First-principles data

r²SCAN gives hcp Ag (P63/mmc) an electron-phonon resistivity at 300 K of 2 μΩ cm. Experimentally, Ag (fcc, Fm-3m) has a resistivity of 1.61 μΩ cm (298 K).
GGA-PBEsol predicts that L10 NbIr has an elastic stiffness constant C$_{13}$ of 205.9 GPa, an elastic stiffness constant C$_{33}$ of 471.6 GPa, an elastic stiffness constant C$_{44}$ of 147.6 GPa, a free-carrier plasma energy averaged over all directions of 7.934 eV, a bare in-plane plasma frequency ω$_p$,ab of 7.984 eV and a Drude plasma energy ħω_p along the c axis of 7.832 eV.
GGA-PBEsol predicts that niobium carbide (No. 187) has a basal-plane resistivity scaling figure of merit (ρ$_{0λ}$) of 6.540 10⁻¹⁶ Ω m² and a ρλ figure of merit for c-axis transport of 8.055 10⁻¹⁶ Ω m².
GGA-PBEsol gives antifluorite potassium selenide (No. 225) (same cell size and shape as K$_2$S) an electron effective mass m* of 0.31 m0.
LDA (VWN) predicts that Mg$_3$BPb (No. 221) has an average DOS within approximately ±0.2 eV of the Fermi level of 0.516 states/eV per atom.
GGA-PBEsol gives CuAu-ordered Ga$_2$PAs ((001) biaxial strain, ε = +0.75%) an ε$_⊥$ (normal to the (001) plane) of -0.677 %.
GGA-PBEsol predicts that PbFCl-type SrFI has an elastic stiffness constant C$_{33}$ of 13.92 GPa, an elastic stiffness constant C$_{44}$ of 13.62 GPa, a Poisson's ratio (Hill) of 0.207, a longitudinal acoustic velocity (polycrystalline average) of 2.796 km s⁻¹, a shear sound speed (polycrystalline) of 1.700 km s⁻¹ and a θ$_D$^el of 188.4 K.
GGA-PBEsol gives cubic sodium sulfide ((110) biaxial strain, ε = +3%) a longitudinal acoustic velocity (polycrystalline average) of 5.126 km s⁻¹, a shear sound speed (polycrystalline) of 3.083 km s⁻¹ and a θ$_D$^el of 353.0 K.
GGA-PBEsol gives Al3PAsSb (Imm2) (remark: without LO-TO splitting) a maximum zone-center phonon frequency (no LO-TO splitting) of 400 1/cm.
GGA-PBEsol gives tetragonal platinum(II) sulfide (uniaxial strain ε = +1.5% along [001]) a V/N of 18 Å³/atom. As measured, unstrained PtS (P42/mmc) has a volume of 18.36 Å³/atom (diffraction).
r²SCAN predicts that AlB2-type magnesium diboride (uniaxial strain ε = -0.5% along [11$\bar{2}$0]) has an e-ph coupling constant of 0.676 and an electronic mean free path at T = 300 K of 18.52 nm. When unstrained MgB2 (P6/mmm) is measured, the electron–phonon coupling constant is 0.89 (polycrystal, 87.7% dense, by McMillan's formula, McMillan formula with Tc = 39 K).
GGA-PBEsol gives T2-MgAl$_2$C$_2$ (No. 164) a G$_{Hill}$ of 94.88 GPa, an aggregate Young's modulus Y (VRH) of 231.7 GPa, an elastic stiffness constant C$_{11}$ of 337.9 GPa, an elastic stiffness constant C$_{12}$ of 90.11 GPa and an elastic stiffness constant C$_{13}$ of 48.44 GPa.
PET-OMAD-S (machine-learned potential) gives Li$_2$AuSn (No. 216) (remark: without LO-TO splitting) a maximum zone-center phonon frequency (no LO-TO splitting) of 344 1/cm.
r²SCAN predicts that ruthenium dioxide (No. 136) (uniaxial strain ε = +1% along [110]) has a theoretical energy band gap of 0.0 eV. Experiment gives unstrained RuO2 (rutile, P42/mnm) a band gap of 0 eV (metallic, no gap).
AM05 predicts that hcp yttrium (No. 194) ((0001) biaxial strain, ε = +1.5%) has an average DOS within approximately ±0.2 eV of the Fermi level of 1.893 states/eV per atom, an average electron speed at the Fermi level of 2.739 10⁵ m/s, an energy difference ΔE with respect to the unstrained lattice of 3.790 meV per atom and a direction-averaged in-plane stress σ$_{ip}$ (positive for tension) of 1.317 GPa.
MS2 gives Ge$_3$Si (No. 115) a formation enthalpy of 0.0 eV/atom.